When Sn₆SiO₈ [F4̄3m, No. 216] is calculated with r²SCAN, the mean atomic volume is 18.5 Å³/atom. As measured, Sn6SiO8 (P63mc) has a volume of 18.77 Å³/atom (diffraction). We ran MACE-MPA-0 (machine-learned potential) on Si₅C₃ [Amm2, No. 38] (under 8 GPa) and found that its mean atomic volume is 11.7 Å³/atom. We ran PET-OMat-S (machine-learned potential) on SrZn₂P [I4̄m2, No. 119] and found that its mean atomic volume is 22.5 Å³/atom. We ran PBEsol on CrB-type zirconium monosilicide and found that its mean atomic volume is 17.2 Å³/atom. In experiments on it, the volume is 17.49 Å³/atom (diffraction). When WTaGeSi₃ [Cm, No. 8] is calculated with r²SCAN, the mean atomic volume is 14.3 Å³/atom. When Y₂Si [R3̄m, No. 166] is calculated with LDA, the mean atomic volume is 27.5 Å³/atom. We ran PBEsol+U on zircon-type yttrium orthovanadate (-4.5% biaxial strain parallel to (001)) and found that its mean atomic volume is 12.5 Å³/atom. In the lab, unstrained YVO4 (I41/amd) shows a volume of 13.28 Å³/atom (diffraction). We ran PET-OMat-S (machine-learned potential) on Mo₂IrSi₃ [P4/mmm, No. 123] (+1% biaxial strain parallel to (110)) and found that its mean atomic volume is 13.9 Å³/atom. We ran LDA on K₂YO₆I [Fm3̄m, No. 225] and found that its mean atomic volume is 13.8 Å³/atom. We ran r2SCAN+rVV10 on CuSc2O [R3m] (+1.5% biaxial strain in the (0001) plane) and found that its mean atomic volume is 14.7 Å³/atom. When Sr3V2O8 [R-3m] (-3.6% biaxial strain in the (0001) plane) is calculated with PET-OMAD-S+D3(BJ) (machine-learned potential), the mean atomic volume is 12.7 Å³/atom. In experiments on unstrained Sr3V2O8 (R-3m), the volume is 14.10 Å³/atom (diffraction). When Sc₆LiCd₂Ga₃ [Immm, No. 71] is calculated with r²SCAN, the mean atomic volume is 19.8 Å³/atom. When AgMg2GaO4 [I-42m] is calculated with SOGGA, the mean atomic volume is 12.5 Å³/atom. When LuMn2Si2 [I4/mmm] is calculated with PBEsol, the mean atomic volume is 14.6 Å³/atom. We ran SevenNet-0 (machine-learned potential) on Ca₂BiIO₆ [R3, No. 146] and found that its mean atomic volume is 16.2 Å³/atom. When Pd₄Ag₃Au [R3̄m, No. 166] is calculated with HISS, the mean atomic volume is 16.2 Å³/atom. When C₂HgN₂ [I4̄2d, No. 122] (under 0.5 GPa) is calculated with rVV10, the mean atomic volume is 19.5 Å³/atom. In experiments on C2HgN2 (I-42d) at ambient pressure, the volume is 20.64 Å³/atom (diffraction). We ran r²SCAN on Re₃FeB₄ [Pm, No. 6] and found that its mean atomic volume is 9.6 Å³/atom. When KRbAu2 [P4/mmm] is calculated with PBE0, the mean atomic volume is 34.5 Å³/atom. We ran SevenNet-0+D3(BJ) (machine-learned potential) on ZrAs₂O₆F₂ [P3̄m1, No. 164] and found that its mean atomic volume is 15.7 Å³/atom. When ordered Ba₀.₇₅Sr₀.₂₅Mg [Im3̄m, No. 229] is calculated with PET-OMAD-S (machine-learned potential), the mean atomic volume is 38.2 Å³/atom. We ran OFR2 on AgCuIn2Te4 [I-4] (at 1 GPa) and found that its mean atomic volume is 30.7 Å³/atom. When ordered Zr₀.₅Ti₀.₅SSe [P3m1, No. 156] is calculated with LDA, the mean atomic volume is 20.9 Å³/atom. When K₂CuI [Cmcm, No. 63] is calculated with r2SCAN+D3(BJ), the mean atomic volume is 37.8 Å³/atom.